{"formula": "RbTlZn2Sb2", "sg": "P-3m1, #164", "xc": "PBEsol", "remark": "without LO-TO splitting", "top optical phonon [cm⁻¹]": 206}
{"formula": "Ga2SbBi", "sg": "P-4m2, #115", "case": "neutral bismuth vacancy, 32-atom host supercell", "xc": "r²SCAN+D3(BJ)", "remark": "doubtful", "net spin moment of the cell [μB]": 0.003, "largest spin moment on one atom [μB]": 0.000}
{"formula": "TiCoAl (10-10) surface", "sg": "P63/mmc, #194", "case": "10.8 Å thick film", "xc": "HSE06", "work function [eV]": 3.39}
{"formula": "V10Mn", "sg": "C2/m, #12", "xc": "PBEsol", "volume [Å³ per atom]": 12.6}
{"formula": "FeCo3Pd2", "sg": "P-3m1", "case": "(10-10) surface, 6.8 Å film", "xc": "r2SCAN", "surface energy [J/m²]": 1.89}
{"formula": "Mg6W3O14N", "sg": "P1, #1", "case": "large pair separation", "xc": "PBEsol", "remark": "doubtful: the reference from which the result counts may be unsound", "interaction energy of the pair (negative for attraction) [eV]": 0.390}
{"formula": "platinum", "experimental value": "band gap 0 eV (a metal, no gap)", "xc": "BEEF-vdW", "calculated band gap [eV]": 0.00}
{"formula": "CoS26", "sg": "P1", "xc": "r²SCAN+rVV10", "largest spin moment on one atom [μB]": 1.277}
{"formula": "Sc4SnBiN2", "sg": "P-6m2", "case": "(11-20) surface, 6.6 Å film", "xc": "LDA", "remark": "doubtful: it includes the strain energy of another functional's geometry", "surface energy [J/m²]": 1.50}
{"formula": "SrAuAs", "sg": "P-6m2, #187", "case": "neutral gold vacancy (site 2 of 2), 36-atom host supercell", "xc": "PBEsol", "mean outward shift of the defect site's first shell of neighbours [Å]": -0.079, "largest shift of a host atom [Å]": 0.097}
{"formula": "Rh3Zn2Sb", "sg": "P-3m1", "xc": "SCAN+rVV10", "remark": "doubtful: it includes the strain energy of another functional's geometry", "energy of formation [eV per atom]": -0.46}
{"formula": "Na2Li2PbSb2 (10-11) surface", "sg": "R-3m, #166", "case": "8.4 Å thick film", "xc": "HSE06", "calculated smallest direct gap [eV]": 0.911}
{"formula": "Fe5Co7Pt2", "sg": "C2/m, #12", "case": "neutral iron on the cobalt site (next to 6 Co, 7 Fe and 1 Pt), 28-atom cell, μi = μi(pure element)", "xc": "MS1", "remark": "doubtful: it includes the strain energy of another functional's geometry", "defect formation energy [eV]": 0.32}
{"formula": "CsC", "sg": "P31m", "case": "neutral Cs vacancy (site 2 of 2), 36-atom cell, C-rich", "xc": "LDA", "defect formation energy [eV]": 3.45}
{"formula": "W3Cr2N5", "sg": "P-6m2, #187", "xc": "HSE06", "density of states within about 0.4 eV of the Fermi level [states/eV per atom]": 0.566}
{"formula": "K2PdS2 (100) surface", "sg": "Immm, #71", "case": "7.2 Å thick film", "xc": "HSE06", "calculated band gap [eV]": 1.19}
{"formula": "molybdenum diarsenide", "sg": "Cmc21, #36", "case": "neutral arsenic vacancy (5-fold site), supercell of 36 atoms, under arsenic-rich conditions", "xc": "MACE-MPA-0 (machine-learned potential)", "defect formation energy [eV]": 1.97}
{"formula": "CaFe2Si2", "sg": "I4/mmm, #139", "case": "neutral iron vacancy, 25-atom host supercell", "xc": "PBEsol", "density of states within about 0.4 eV of the Fermi level [states/eV per atom]": 0.853, "spin polarisation near the Fermi level [%]": -33.42, "net spin moment of the cell [μB]": 6.56, "largest spin moment on one atom [μB]": 0.934}
{"formula": "TiNi3Si4", "sg": "Pmc21, #26", "xc": "PET-OMat-S (machine-learned potential)", "bulk modulus [GPa]": 150}
{"formula": "D0c Pt3Al", "case": "lithium dopant on an aluminum site, dopant: Li, 12.5%", "xc": "r2SCAN", "density of states within about 0.4 eV of the Fermi level [states/eV per atom]": 0.601}
{"formula": "TiWO5 (010) surface", "sg": "Cm, #8", "case": "5.7 Å thick film", "xc": "HISS", "ionization potential [eV]": 8.56}
{"formula": "molybdenum trichloride oxide", "sg": "C2, #5", "case": "neutral chlorine vacancy (site 1 of 3), 30-atom cell, μi = μi(pure element)", "xc": "rVV10", "defect formation energy [eV]": 2.92}
{"formula": "Ti4Au4Al3In", "sg": "Imm2, #44", "xc": "r2SCAN", "volume [Å³ per atom]": 16.8}
{"formula": "TaNi2Cu", "sg": "Pmmn, #59", "xc": "r2SCAN", "density of states within about 0.4 eV of the Fermi level [states/eV per atom]": 0.530}
{"formula": "Cd2Zn4S3Se3", "sg": "Pm", "case": "I substituting for Se (site 2 of 3), 1 in 6", "xc": "LDA", "remark": "doubtful: it includes the strain energy of another functional's geometry", "substitution energy [eV]": 1.29}
{"formula": "Ru3Co2Cu", "sg": "Amm2, #38", "xc": "PBEsol", "volume [Å³ per atom]": 12.1}
{"formula": "Ta4W5Mo", "sg": "P4/mmm", "case": "Hf substituting for Ta (site 1 of 2), 1 in 16", "xc": "r2SCAN", "substitution energy [eV]": 0.77}
{"formula": "Hf2RuZn", "sg": "P4/mmm, #123", "case": "neutral zinc on the ruthenium site, 32-atom cell, μi = μi(pure element)", "xc": "SevenNet-l3i5 (machine-learned potential)", "defect formation energy [eV]": 1.64}
{"formula": "Ta7Mo (100) surface", "sg": "I4/mmm, #139", "case": "9.2 Å thick film", "xc": "SevenNet-0 (machine-learned potential)", "surface energy [J/m²]": 2.36}
{"formula": "Sn5S6Se4", "sg": "P3m1, #156", "case": "neutral sulfur vacancy (site 5 of 6), 45-atom cell, μi = μi(pure element)", "xc": "r²SCAN+D3(BJ)", "defect formation energy [eV]": 1.83}
{"formula": "Tl2ZrSe3", "sg": "P21/m, #11", "xc": "r²SCAN+rVV10", "mean electron mass [electron masses]": 0.79}
{"formula": "ZnMoF6", "sg": "C2/m, #12", "xc": "HLE17", "remark": "doubtful", "hole mass (harmonic mean over directions) [m_e]": 8.739}